* Fe₃CuBi₂Sb₂Te₄ in Pm, 1/1 superlattice: SevenNet-0 (machine-learned potential) (remark: not the ground state; doubtful: it relaxed to a cell whose proportions differ from the given one's by over 8%) formation energy 0.14 eV atom⁻¹
* Cu₃In in Pmmn: PET-OMAD-S (machine-learned potential) formation energy -0.01 eV atom⁻¹
* Sc4ZrTiO2 in P-6m2, 1 + 1 superlattice: LDA calculated band gap 0.00 eV
* ordered Mg₀.₇₅Zn₀.₂₅S in P4̄3m: r2SCAN strong optical absorption onset E_onset at 10 μm⁻¹ 4.531 eV, reflectance R at λ = 589 nm 13.67 %, n at 589 nm 2.173, k at 589 nm 0.000, n at 193 nm 2.749, k at 193 nm 1.412
* HfFeIrGa in F4̄3m: HSE06 cell volume per atom 14.5 Å3/atom
* FeNiPd3Au in Pmma, 2 + 2 superlattice: PET-OMat-S (machine-learned potential) bulk modulus B_0 145 GPa
* W₂RuAg in P4/mmm: HSE06 density of states within about 0.4 eV of the Fermi energy 0.425 states/eV per atom
* Fe₂Co₂Al₃Si in P4mm, 2/2 superlattice: PBEsol density of states within about 0.4 eV of the Fermi energy 0.653 states/eV per atom, electron spin polarization in an energy window around E_F -17.22 %, maximum spin magnetic moment on a single atom 0.420 Bohr magnetons, magnetocrystalline anisotropy energy (positive for an easy axis) -0.006 meV/atom, E_MCA/V (easy axis positive) -0.084 MJ/m³, orbital moment m_orb of the most strongly magnetic element 0.011 Bohr magnetons
* A15 Nb₃Pt in Pm3̄n: PET-MAD-S 1.6 (machine-learned potential) cell volume per atom 17.3 Å3/atom [lab value: volume 17.13 Å³/atom (diffraction)]
* ordered ZnSn₀.₅Ge₀.₅As₂ in I4̄, 1/1 superlattice: SCAN+rVV10 (remark: doubtful: it includes the strain energy of another functional's geometry) formation energy -0.17 eV atom⁻¹
* Hf₂Zr₂MnFe₃ in P4mm, 2/2 superlattice: PBEsol formation energy -0.25 eV atom⁻¹
* LuScCu₂Si₂ in P6̄m2, 2/2 superlattice: r2SCAN formation energy -0.68 eV atom⁻¹
* SnGeO4 in I-4m2: PBEsol cell volume per atom 12.1 Å3/atom
* ZrSi2-type hafnium digermanide: MS2 (remark: doubtful: it includes the strain energy of another functional's geometry) formation energy -0.54 eV atom⁻¹
* Cu₂AuGaSe₄ in I4̄2m: MACE-MPA-0 (machine-learned potential) cell volume per atom 23.2 Å3/atom
* Zr₈NiPtGa₂ in P422: SevenNet-l3i5 (machine-learned potential) cell volume per atom 20.3 Å3/atom
* hcp Ag in P63/mmc: rSCAN density of states within about 0.4 eV of the Fermi energy 0.265 states/eV per atom
* TaSi in Pnma: MS-B86bl cell volume per atom 15.2 Å3/atom
* BaMgBiH in P4/nmm: HSE06 unit-cell parameter a 4.710 Å, c lattice constant 9.555 Å, crystal density 5.823 g cm⁻³, average nearest-neighbor distance 2.823 Å, mean separation ⟨d⟩ between bismuth and its 4 closest neighbors 2.959 Å
* Bi2O3 in P-3m1: HSE06 elastic constant C44 41.61 GPa, ν_H 0.400, polycrystalline longitudinal elastic wave velocity v_l 4.067 km s⁻¹, polycrystalline transverse sound velocity 1.660 km s⁻¹, Debye temperature derived from elastic moduli 225.8 K [lab value: Bi2O3 (α, P21/c): Debye temperature 316 K]
* Y₃PSbAs in P4/mmm, 1/1 superlattice: PET-OMAD-S (machine-learned potential) shear modulus (VRH average) 43.91 GPa, Young's modulus (Voigt–Reuss–Hill average) 110.2 GPa, ν_H 0.255, polycrystalline longitudinal elastic wave velocity v_l 4.921 km s⁻¹, polycrystalline transverse sound velocity 2.823 km s⁻¹, Debye temperature derived from elastic moduli 320.0 K
* ordered GaP₀.₅As₀.₂₅Sb₀.₂₅ in I4̄: rSCAN cell volume per atom 23.0 Å3/atom
* ordered Mo₀.₅W₀.₅Pt₂ in Pmmn, 2/2 superlattice: r2SCAN density of states within about 0.4 eV of the Fermi energy 0.533 states/eV per atom
* VFeNiPt in P4/mmm, 1 + 1 superlattice: PBEsol (remark: doubtful) density of states within about 0.4 eV of the Fermi energy 0.860 states/eV per atom, electron spin polarization in an energy window around E_F -64.34 %, maximum spin magnetic moment on a single atom 2.115 Bohr magnetons, magnetocrystalline anisotropy energy (positive for an easy axis) -0.055 meV/atom, E_MCA/V (easy axis positive) -0.720 MJ/m³, orbital moment m_orb of the most strongly magnetic element 0.059 Bohr magnetons